[r²SCAN+rVV10] Ga₂GeI₈ (space group No. 12): magnetic moment per atom = 0.0 μ_B/atom
[r2SCAN] Y₂IrSi (space group No. 38): mean atomic volume = 22 Å3/atom
[r2SCAN] BaCoN (space group No. 62), neutral vacant N site: vacancy-induced change in total magnetic moment = 0.13 μ_B
[r²SCAN+rVV10] MgCdSe₂ (space group No. 115): bulk modulus B = 52 GPa
[r2SCAN] Ca₃LaIr (space group No. 12): magnetic moment per atom = 0.0 μ_B/atom
[HSE06] CdBeSe₂ (space group No. 33): computed E_gap = 2.9 eV
[a hydrogen-like model (on r²SCAN's band mass)] Ca₃Mg₂Cu₂P₄ (space group No. 164), Ga interstitial (remark: a hydrogen-like estimate): donor transition level below the conduction band minimum = 0.03 eV, depth of the defect's deepest level from the nearer band edge = 0.03 eV
[a fit to the RPA's screening (on r²SCAN's bands)] cubic potassium metatantalate: range-separation parameter = 1.40 Å⁻¹
[RPBE] (010) TbRhH₃ surface (space group No. 63): H adsorption energy (RPBE) = 0.63 eV
[r2SCAN] RbZn₂Sb₂ (space group No. 139): magnetic moment per atom = 0.0 μ_B/atom
[r2SCAN] CoMn₂Ti₂S₈ (space group No. 12): shear modulus = 36 GPa, elastic modulus = 91 GPa
[r2SCAN] (112) Sr₂Bi surface (space group No. 139): surface formation energy = 0.5 J m-2
[HSE06] K₂HgSnTe₄ (space group No. 121): computed E_gap = 1.1 eV
[r²SCAN+rVV10] PbSc3Te2 (space group Immm): elongation of the equilibrium crystal shape = 1, ECS flatness = 1.08, ⟨γ⟩_Wulff = 0.67 J m-2, formation energy at a particle size of 5 nm = -0.939 eV per atom, sphericity Ψ of the equilibrium particle shape = 0.83
[r2SCAN] TiSn₂O₆ (space group No. 136): E_f = -2.3 eV per atom
[r2SCAN] Mg5Ta3N8 (space group C2/m): bulk modulus B = 212 GPa
[an optimally tuned hybrid (PBE-based)] Ag₂Al₂Te₃Se (space group No. 5): tuned fraction of short-range exact exchange = 34.8 %, quadratic spread of the Wannier function used to tune the functional = 3.09 Å²
[RPBE] CsCl-type YMg (remark: −0.92 eV on another face): H adsorption energy (RPBE) = -0.647 eV
[r²SCAN+rVV10, quasi-harmonic to first order] La₂YO₃ (space group No. 164): r2SCAN-calculated average linear thermal expansivity at room temperature = 9.8 ppm/°C, mean α_L (r²SCAN, 300–1000 K) = 10.9 ppm/°C, Grüneisen γ (300 K, r²SCAN) = 1.71, r2SCAN thermal pressure coefficient at room temperature = 3.99 MPa/K
[r2SCAN] Sr₂Ir₃O₈ (space group No. 12): magnetisation μ_0M = 0.00 T
[r2SCAN] Ti₂Fe₃Si (space group No. 194): magnetic moment per atom = 0.7 μ_B/atom
[r2SCAN] Co7Ge (space group Pmm2): E_f = 0.0 eV per atom
[r²SCAN+rVV10] Zr2NiAs2 (space group P63/mmc), (11-28) surface, no spin: surface formation energy = 1.7 J m-2
[r²SCAN+rVV10] Y₆GaSe₂S₃ (space group No. 12), neutral vacant Ga site: vacancy-induced change in total magnetic moment = 0.00 μ_B
[a Pourbaix diagram (r²SCAN+rVV10, with tabulated energies of ions and oxides)] Cu₄MnSe₄ (space group No. 121), pH: 0: Gibbs free energy relative to the stable Pourbaix phases at 0 V and pH 0 = 0.14 eV per atom, proportion of atoms other than O and H forming aqueous or gaseous species at 0 V and pH 0 = 26 %, volume of oxygen-bearing solid decomposition products relative to the original volume at 0 V and pH 0 = 0.0
[the study of a defect (r²SCAN+rVV10, against HSE06's band edges, with one trapped carrier's self-interaction removed)] Mg₄CdSe₅ (space group No. 156), substitutional Ag impurity at the Cd site: ΔE_f of the defect at midgap under optimal growth conditions for its formation = 0.37 eV
[r2SCAN] YPb2 (space group P6/mmm): E_f = -0.3 eV per atom [observed: YPb2 (phase not stated): formation enthalpy -111.7 kJ/mol, or -0.3859 eV/atom (direct isoperibol calorimetry)]
[r²SCAN+rVV10] Ca2GeO4 (space group Fd-3m): bulk modulus B = 143 GPa
[r2SCAN] Zr2O (space group P-3m1), (0001) surface: surface formation energy = 1.3 J m-2
[r²SCAN+U] MnB₂O₄ (space group No. 60): mean atomic volume = 10 Å3/atom
[r2SCAN] Tb₂Fe₃Al (space group No. 166): E_f = -0.1 eV per atom
[r²SCAN+rVV10] strontium zirconium selenide (space group No. 62): shear modulus = 29 GPa, elastic modulus = 74 GPa